Calculated properties

Bi(OH)Te·2H2O (Cm) was studied in HSE06, where its theoretical direct gap E_g^dir equals 1.97 eV.
AgBe₃AlO₅ (No. 166) was studied in HSE06, where its theoretical direct gap E_g^dir equals 4.11 eV.
Within r²SCAN, Cs₃KSi₄As₄Te₄ (No. 215) is found to have a theoretical direct gap E_g^dir of 1.98 eV.
La₂MgO₄ (No. 138) was studied in HSE06, where its theoretical direct gap E_g^dir equals 4.64 eV and its theoretical energy gap including spin-orbit interaction equals 4.58 eV.
Within HSE06, SrSe3 (P4/n) is found to have a theoretical direct gap E_g^dir of 2.06 eV.
Within r²SCAN, cinnabar HgTe is found to have a theoretical direct gap E_g^dir of 1.10 eV. In experiments on HgTe (F-43m), the band gap is 0 eV (a semimetal, at an unstated temperature).
B₂O₃ (No. 43) was studied in HSE06, where its theoretical direct gap E_g^dir equals 7.95 eV, its calculated density equals 1.75 g/cm^3 and its energy relative to competing phases equals 21 meV atom⁻¹. In experiments on B2O3 (amorphous), the density is 1.81 g/cm³ (quenched glass).
TbY3O6 (Ia-3) was studied in HSE06 (remark: 4f levels left out), where its theoretical direct gap E_g^dir equals 5.64 eV and its theoretical energy gap including spin-orbit interaction equals 5.60 eV.
Cu₂O (No. 227) was studied in HSE06, where its theoretical direct gap E_g^dir equals 2.65 eV. Experiment gives Cu2O (cuprite, Pn-3m) a band gap of 2.0 eV.
Within HSE06, KMoSbO₅ (No. 14) is found to have a theoretical direct gap E_g^dir of 4.39 eV.
LiScTi₂O₆ (No. 26) was studied in HSE06, where its theoretical direct gap E_g^dir equals 4.95 eV.
Within HSE06, AlHfTaO6 (P21/c) is found to have a theoretical direct gap E_g^dir of 5.11 eV.
HgAl₂GeAs₄ (No. 121) was studied in HSE06, where its theoretical direct gap E_g^dir equals 1.32 eV and its theoretical energy gap including spin-orbit interaction equals 1.20 eV.
Within r2SCAN+D4, grumiplucite (Bi₂HgS₄) is found to have a theoretical direct gap E_g^dir of 1.38 eV. Experimentally, it has a band gap of 1.41 eV (powder, diffuse reflectance).
ZnAlReN₄ (No. 82) was studied in HSE06, where its theoretical direct gap E_g^dir equals 2.54 eV, its calculated density equals 5.97 g/cm^3 and its energy relative to competing phases equals 217 meV atom⁻¹.
Within HSE06, α-SnO (P4/nmm) is found to have a theoretical direct gap E_g^dir of 2.71 eV. When it is measured, the smallest direct gap is 2.5 eV.